Calculated properties

compound	symmetry	case	experiment	functional	remark	result
ordered In0.75Al0.25P0.25As0.75	Pmm2, No. 25	Hg_{Al} defect, on 1 of 4 sublattice sites	-	HSE06	-	computed widest gap near the Fermi level 0.777 eV; computed gap between filled and empty levels 0.000 eV
ScAgV2O7	C2	-	-	DD-RSH-CAM	-	computed widest gap near the Fermi level 5.104 eV; computed gap between filled and empty levels 5.104 eV
Ge1 O8 S2	C2/m, No. 12	-	-	HSE06+D3(BJ)	-	computed widest gap near the Fermi level 5.852 eV; computed gap between filled and empty levels 5.852 eV
NbVO5	Pnma	Mn substituting for V, 1 in 4	-	HSE06	-	computed widest gap near the Fermi level 2.851 eV; computed gap between filled and empty levels 2.851 eV; net spin moment of the cell 2 μB; largest spin moment on one atom 1.510 μB
francium sodium iron chloride Fr2NaFeCl6	Fm-3m, No. 225	neutral Fe_{i} defect, calculated in a cell of 30 atoms	-	B3LYP	doubtful	computed widest gap near the Fermi level 1.505 eV
thallium palladium mercury chloride Tl2PdHg2Cl8	C2/m, No. 12	-	-	r²SCAN	-	computed widest gap near the Fermi level 1.878 eV; computed gap between filled and empty levels 1.878 eV
In2Ga2Se3Te	-	neutral Ga vacancy (next to 1 In, 1 Se and 2 Te) in a sheet, 32-atom cell	-	r²SCAN	-	computed widest gap near the Fermi level 1.419 eV; computed gap between filled and empty levels 0.000 eV
Cd1 O5 Si1 Sn1	C2/c, No. 15	neutral Si_{Sn} defect, calculated in a cell of 48 atoms	-	LDA	-	computed widest gap near the Fermi level 1.980 eV; computed gap between filled and empty levels 1.980 eV
chalcopyrite ZnGeAs2	I-42d	Ta substituting for Zn, 1 in 8	undoped ZnGeAs2 (chalcopyrite, I-42d): band gap 1.15 eV (300 K)	HSE06	-	computed widest gap near the Fermi level 0.224 eV; computed gap between filled and empty levels 0.000 eV
indium gallium phosphide InGa2P3	Pm, No. 6	As_{P} defect (site 6 of 6), on 1 of 12 sublattice sites	-	HSE06	-	computed widest gap near the Fermi level 1.800 eV; computed gap between filled and empty levels 1.800 eV
lanthanum aluminum tantalum oxide LaAlTa2O8	Cm, No. 8	F_{O} defect (site 4 of 8), F doping level: 6.25%	-	HSE06	-	computed widest gap near the Fermi level 4.649 eV; computed gap between filled and empty levels 0.000 eV
cadmium mercury telluride Cd5Hg2Te7	Cm, No. 8	-	-	HSE06	-	computed widest gap near the Fermi level 0.821 eV; computed gap between filled and empty levels 0.821 eV
beta-AgAlO2	-	-	band gap 2.95 eV (powder)	GW (G₀W₀@r²SCAN)	-	computed widest gap near the Fermi level 2.477 eV; computed gap between filled and empty levels 2.477 eV
Al3 As4 Ga3 Sb2	P3m1, No. 156	-	-	HSE06	-	computed widest gap near the Fermi level 0.549 eV; computed gap between filled and empty levels 0.549 eV
strontium palladium fluoride SrPdF6	R-3m, No. 166	S_{F} defect, on 1 of 24 sublattice sites	-	B3LYP	-	computed widest gap near the Fermi level 2.598 eV; computed gap between filled and empty levels 2.598 eV; net spin moment of the cell 1 μB; largest spin moment on one atom 0.645 μB
cesium cerium copper sulfide CsCeCuS3	Cmcm, No. 63	Rb_{Cs} defect, Rb doping level: 25%	-	LDA	-	computed widest gap near the Fermi level 0.816 eV; computed gap between filled and empty levels 0.816 eV